r²SCAN gives Hf3SiO8 [I-42m] a ΔEf of -3.57 eV/atom. GGA-PBEsol predicts that rubidium tantalate [Pm-3m] has an average volume per atom of 13.1 Å³ per atom. In experiments on RbTaO3 (C2/m), the volume is 16.53 Å³/atom (diffraction). GGA-PBEsol gives cubic caesium lead bromide (-4.5% [001] uniaxial strain) a hole eff. mass (directional harmonic avg.) of 0.112 m_0, an E_strained − E_unstrained of 15.62 meV per atom and a uniaxial stress (tension positive) of -2.953 GPa. In the lab, unstrained CsPbBr3 (Pnma) shows a hole mass of 0.24 m_e (single crystal, angle-resolved photoelectron spectroscopy). DD-RSH-CAM gives Ca2ZnSeO6 [R3] (with the lattice vectors of Ca2ZnWO6) a theoretical electronic band gap of 3.67 eV. HSE predicts that MgAu2F8 [I422] has an average volume per atom of 13.7 Å³ per atom. Experimentally, MgAu2F8 (P21/c) has a volume of 14.02 Å³/atom (diffraction). GGA-PBEsol predicts that TlInF2 [Amm2] has a hole eff. mass (directional harmonic avg.) of 0.710 m_0. MACE-MPA-0 (machine-learned potential) predicts that RhCoHgAl [F-43m] has a lowest ω_opt(Γ) (< 0 if imaginary) of 161.1 cm⁻¹. HISS predicts that NbCo2 [P63/mmc] (-1% uniaxial strain along [0001]) has a theoretical electronic band gap of 0.00 eV. As measured, unstrained NbCo2 (MgCu2 type, Fd-3m) has a band gap of 0 eV (a metal, no gap). r²SCAN gives Ta3Nb7 [C2/m] ((010) plane strained biaxially by -0.5%) a distance from tantalum to the furthest atom in its first coordination sphere of 2.891 Å and a relative change in the (010) interplanar spacing of 0.626 %. r2SCAN+D3(BJ)-ATM gives C5H11NO2 [P21/c] (2 GPa) an electron effective mass of 3.19 m_0. PET-OMAD-S+D3(BJ) (machine-learned potential) predicts that Sr2SnI6 [R-3m] has a GH of 7.56 GPa, a VRH Young's modulus of 19.67 GPa, a second-order elastic constant C11 of 27.18 GPa, a second-order elastic constant C12 of 10.81 GPa, a second-order elastic constant C13 of 11.81 GPa and a second-order elastic constant C33 of 24.81 GPa. TM predicts that TiRh3 [P63/mmc] has a theoretical electronic band gap of 0.00 eV. Experimentally, TiRh3 (Pm-3m) has a band gap of 0 eV (a metal, no gap). r²SCAN predicts that Ga3In3P2Sb4 [Cm] (-1.5% biaxial strain in the (001) plane) has an average volume per atom of 28.1 Å³ per atom. r²SCAN predicts that Sc2Rh4ZnAl [P4/mmm] has a DOS within ~0.2 eV of EF of 0.306 states/eV per atom, a GH of 80.41 GPa, a VRH Young's modulus of 208.9 GPa, a second-order elastic constant C11 of 282.2 GPa, a second-order elastic constant C12 of 118.4 GPa and a second-order elastic constant C13 of 119.5 GPa. GGA-PBEsol gives Ag2GeS3 [Cc] (+3% biaxial strain in the (001) plane, other dimensions held) an E_strained − E_unstrained of 15.58 meV per atom and an average of the two in-plane principal stresses (tension taken as positive) of 3.814 GPa. GGA-PBEsol gives TiMoIr2Co4 [Cmmm] a theoretical density of 13.09 g/cm³, an avg. NN distance rNN of 2.569 Å, a unit-cell parameter a of 7.263 Å, a lattice constant b of 7.296 Å, a lattice parameter c of 3.659 Å and an avg. NN distance at the Ti site (12 neighbors) of 2.581 Å. r²SCAN gives Sc4Zr2Al2SiC [I4/mmm] a theoretical electronic band gap of 0.00 eV. PBEsol+DMFT predicts that Y3Ni3Cd2N2 [R-3m] has a maximum PM-phase persistent d-shell moment of 0.087 Bohr magnetons, a max. instantaneous d moment of 1.006 Bohr magnetons and a quasi-particle mass in units of the bare band mass of 1.243. r²SCAN predicts that TiPdAu [I4mm] (uniaxially strained by -3% along [110], zero transverse strain) has an avg. NN distance rNN of 2.668 Å, a d_min(Pd–first shell) of 2.647 Å and a distance from palladium to the furthest atom in its first coordination sphere of 2.954 Å. PET-MAD-S 1.6 (machine-learned potential) gives InGa3AlSb5 [Cm] (+1.5% [1-100] uniaxial strain) an E_strained − E_unstrained of 1.351 meV per atom and a uniaxial stress (tension positive) of 0.998 GPa. HSE06+D3(BJ) gives Zr4S2Se5Te [P3m1] a theoretical electronic band gap of 0.00 eV. HSE predicts that Na3AuS2 [R32] has a theoretical electronic band gap of 2.79 eV. GGA-PBEsol gives FeCoPd4Ni5 [Cm] ((001) plane strained biaxially by -3%) an average volume per atom of 11.8 Å³ per atom. MGGAC gives LaNiO2 [R-3m] (remark: doubtful) a DOS within ~0.2 eV of EF of 1.198 states/eV per atom and a DOS spin polarization near EF of -100 %.